Simulation summary

With r2SCAN meta-GGA, we obtain for CuPt-ordered InGaP2 in R3m a volume per atom of 23.0 A^3/atom.
Calculations on EuH2 in Pnma with r2SCAN meta-GGA yield a volume per atom of 13.4 A^3/atom. In the lab, it shows a volume of 14.20 Å³/atom (diffraction).
With r2SCAN meta-GGA, we obtain for LiMnSiO4 in Imma a volume per atom of 9.1 A^3/atom.
With r2SCAN meta-GGA, we obtain for SrLaCuMnO6 in Cm a volume per atom of 11.3 A^3/atom.
Calculations on La2MnPdO6 in P2_1/c with r2SCAN meta-GGA yield a volume per atom of 12.5 A^3/atom.